Calculated properties

formula & symmetry & method & result & measured \\
\hline
skutterudite LaRu4Sb12 & - & DFT (r2SCAN) & incompressibility 104 GPa & bulk modulus = 98 GPa \\
NiSn2 & Fm-3m & DFT (r2SCAN) & density ρ 8.17 g cm⁻³; E_hull (compound itself excluded from the hull) 11 meV atom⁻¹; E_coh per atom 3.85 eV per atom; electronic density of states at the Fermi level N(E_F) 0.37 per eV per atom & - \\